Computed values

[PET-OMat-S (machine-learned potential)] TaSi4C5 (space group R3m): bulk modulus = 201 GPa
[PBE] HfSnSi2O8 (space group I-4m2): bulk modulus = 198 GPa
[PET-MAD-S 1.6 (machine-learned potential)] titanium carbide (TiC) (space group Fm-3m), in the VC lattice: bulk modulus = 378 GPa [lab value: unstrained TiC (cubic, Fm-3m): bulk modulus = 242 GPa (polycrystal, 293 K)]
[PBEsol] GaAl2Sb3 (space group I-4m2): bulk modulus = 53 GPa
[PBE] Ga4P2AsSb (space group Pm): bulk modulus = 61 GPa
[PET-OMat-S (machine-learned potential)] HgZnTe2 (space group P-4m2): bulk modulus = 37 GPa
[r2SCAN] Cs2TaNbO6 (space group P4/mmm): bulk modulus = 188 GPa
[PET-MAD-S 1.6 (machine-learned potential)] Ta3Al3C5 (space group P63/mmc): bulk modulus = 206 GPa
[PET-MAD-S 1.6 (machine-learned potential)] CsRbF2 (space group P4/mmm): bulk modulus = 26 GPa
[PET-OMat-S (machine-learned potential)] GaAlNP (space group R3m): bulk modulus = 98 GPa
[SevenNet-0 (machine-learned potential)] In2GeSiO7 (space group Cm): bulk modulus = 134 GPa
[PET-MAD-S 1.6 (machine-learned potential)] MgZnO2 (space group P3m1): bulk modulus = 132 GPa
[PET-OMat-S (machine-learned potential)] titanium dioxide (TiO2) (space group Pbcn), in the GeO2 lattice: bulk modulus = 296 GPa [lab value: unstrained TiO2 (Pbcn): bulk modulus = 206 GPa (quasi-hydrostatic compression in a laser-heated diamond anvil cell)]
[PET-MAD-S 1.6+D3(BJ) (machine-learned potential)] CdHg4S5 (space group R3m): bulk modulus = 58 GPa
[EAM (force field)] NiAg3 (space group Pmm2): bulk modulus = 113 GPa
[MACE-MPA-0 (machine-learned potential)] Al3As2P (space group Cmc21): bulk modulus = 86 GPa
[PBE] LaAgBiSb (space group P4/nmm): bulk modulus = 58 GPa
[WC] TiMo (space group Cmmm): bulk modulus = 189 GPa
[MACE-MPA-0 (machine-learned potential)] NaLiSc2Hf4O12 (space group Pm): bulk modulus = 151 GPa
[PBEsol] B2 MgGd (space group Pm-3m): bulk modulus = 40 GPa
[PET-OMat-S (machine-learned potential)] Mo3Ni3Ge2Si (space group P-6): bulk modulus = 203 GPa
[SevenNet-0 (machine-learned potential)] NaFeAsO4 (space group Pnma) (remark: not the ground state): bulk modulus = 67 GPa
[PBEsol] Na3F2Cl (space group C2/c): bulk modulus = 25 GPa
[SevenNet-0 (machine-learned potential)] LuNi2Ga2C (space group I4/mmm): bulk modulus = 133 GPa